1. bromargyrite (AgBr): r²SCAN+D3 volume per atom 24 Å³/atom; vs expt.: volume 24.07 Å³/atom (diffraction)
2. CdI2-type NiTe2: vdW-DF2 volume per atom 27 Å³/atom; vs expt.: volume 22.94 Å³/atom (diffraction)
3. InBr (Cmcm, #63): SCAN volume per atom 33 Å³/atom; vs expt.: volume 32.67 Å³/atom (diffraction)
4. orthorhombic PtSi (Pnma, #62): revPBE+D3 volume per atom 15 Å³/atom; vs expt.: volume 14.79 Å³/atom (diffraction)
5. beta-LiAl: vdW-DF3-opt2 volume per atom 16 Å³/atom
6. Sc5Sn3 (P63/mcm): BLYP volume per atom 24 Å³/atom; vs expt.: volume 22.85 Å³/atom (diffraction)
7. alpha-Al2O3 (R-3c): B3LYP volume per atom 9 Å³/atom; vs expt.: volume 8.50 Å³/atom (diffraction)
8. GdAlO3 perovskite (Pnma): optB88-vdW volume per atom 11 Å³/atom; vs expt.: volume 10.38 Å³/atom (295 K, diffraction)
9. terbium iron garnet (Tb3Fe5O12): vdW-DF2 volume per atom 13 Å³/atom; vs expt.: volume 12.02 Å³/atom (diffraction)
10. Ni2NbSn (Fm-3m): rVV10 volume per atom 15 Å³/atom; vs expt.: volume 14.74 Å³/atom (diffraction)
11. Cs3As (P63cm, #185): HSEsol volume per atom 45 Å³/atom; vs expt.: volume 46.77 Å³/atom (293 K, diffraction)
12. LaRu4Sb12 (Im-3, #204): r²SCAN+rVV10 volume per atom 24 Å³/atom
13. Cu2ZnSiS4 (Pmn21, #31): HSEsol volume per atom 18 Å³/atom; vs expt.: volume 18.26 Å³/atom (296 K, diffraction)
14. Mg48Si34O85(OH)62 (Pm, #6): HSE06+D3 volume per atom 10 Å³/atom
15. LaIr2 (Fd-3m): optB88-vdW volume per atom 19 Å³/atom; vs expt.: volume 18.92 Å³/atom (diffraction)
16. YB6 (Pm-3m, #221): PBE0 volume per atom 10 Å³/atom
17. KYbSiS4 (P21, #4): RPBE volume per atom 27 Å³/atom; vs expt.: volume 24.10 Å³/atom (298 K, diffraction)
18. wurtzite BeO (P63mc, #186): rVV10 volume per atom 7 Å³/atom; vs expt.: volume 6.90 Å³/atom (diffraction)
19. La3Si2 (P4/mbm, #127): GGA-PBEsol volume per atom 27 Å³/atom
20. CsCl-type LaMg: AM05 volume per atom 30 Å³/atom; vs expt.: volume 31.17 Å³/atom (diffraction)
21. ScAg2 (I4/mmm, #139): r²SCAN+D3 volume per atom 18 Å³/atom
22. RbOs2O6 beta-pyrochlore: RPBE volume per atom 15 Å³/atom; vs expt.: volume 14.37 Å³/atom (300 K, diffraction)
23. Cu12Sb4S13 (I-43m, #217): vdW-DF2 volume per atom 22 Å³/atom; vs expt.: volume 19.00 Å³/atom (295 K, diffraction)
24. Cs2Ag2TiS4 (P42/mcm, #132): r²SCAN volume per atom 28 Å³/atom; vs expt.: volume 27.35 Å³/atom (153 K, diffraction)
25. Cs2PdSe8 (I41/acd, #142): r²SCAN0 volume per atom 34 Å³/atom
26. half-Heusler ZrCoSb (F-43m): vdW-DF2 volume per atom 20 Å³/atom
27. Pb5S2I6 (C2/m, #12): GGA-PBEsol volume per atom 35 Å³/atom; vs expt.: volume 35.26 Å³/atom (diffraction)
28. CaF2 (Fm-3m, #225): revTPSS volume per atom 14 Å³/atom; vs expt.: volume 13.59 Å³/atom (298 K, diffraction)
29. rock-salt RbF (Fm-3m): r²SCAN volume per atom 22 Å³/atom; vs expt.: volume 22.43 Å³/atom (diffraction)
30. β-Na2S2: revPBE volume per atom 24 Å³/atom; vs expt.: Na2S2 (R-3m): volume 26.23 Å³/atom (diffraction)
31. ErPO4 (I41/amd): LDA volume per atom 11 Å³/atom; vs expt.: volume 11.73 Å³/atom (diffraction)
32. Hf5Sn3 (P63/mcm, #193): GGA-PBE volume per atom 22 Å³/atom; vs expt.: volume 22.19 Å³/atom (diffraction)